Formula & Symmetry & Functional & B$_{0}$ [GPa] & expt. \\
\hline
Ag-Al compound Ag$_{3}$Al$_{4}$ & R3m & MACE-MPA-0 (machine-learned potential) & 80 & - \\
Hf$_{5}$C$_{2}$N$_{3}$ & R$\bar{3}$m & PET-MAD-S 1.6 (machine-learned potential) & 219 & - \\
Cu3Au-type PdCu$_{3}$ & - & PET-OMat-S (machine-learned potential) & 155 & - \\
zinc cadmium mercury sulfide (ZnCd$_{4}$HgS$_{6}$) & Pm & Stillinger-Weber (force field) & 64 & - \\
lithium gallium germanide (LiGaGe) & F$\bar{4}$3m & PET-OMat-S (machine-learned potential) & 48 & - \\
TaC & F-43m & PET-MAD-S 1.6 (machine-learned potential) & 225 & TaC (rock salt, Fm-3m): bulk modulus 283 GPa (single crystal, from measured single-crystal elastic constants) \\
Fe-Co-Ni compound FeCoNi & P3m1 & DFT-PBEsol & 205 & FeCoNi (alloy, Fm-3m): bulk modulus 177 GPa (from single-crystal sound velocities) \\
gallium vanadium carbide (GaVC2) & P3m1, No. 156 & DFT-PBEsol & 136 & - \\
Na$_{3}$AsP$_{2}$H$_{18}$ & P$\bar{3}$m1 & PET-OMat-S (machine-learned potential) & 17 & - \\
cadmium oxide (CdO) & F$\bar{4}$3m & DFT-PBE & 92 & CdO (Fm-3m): bulk modulus 147 GPa (powder, high-pressure X-ray diffraction) \\
Ga$_{4}$AlP$_{2}$As$_{3}$ & R3m & PET-OMat-S (machine-learned potential) & 66 & - \\
NaLi$_{2}$Ga$_{3}$S$_{3}$Se$_{3}$ & P31m & DFT-PBE & 49 & - \\
In6N5P & P3m1 & PET-OMat-S (machine-learned potential) & 102 & - \\
YHfZrTi & Cm & PET-OMat-S (machine-learned potential) & 70 & - \\
Co-Ag-Cu compound CoAgCu & P2$_{1}$/m & MACE-MPA-0 (machine-learned potential) & 119 & - \\
cobalt nickel boride (CoNiB$_{2}$) & Pmn2$_{1}$ & MACE-MPA-0 (machine-learned potential) & 264 & - \\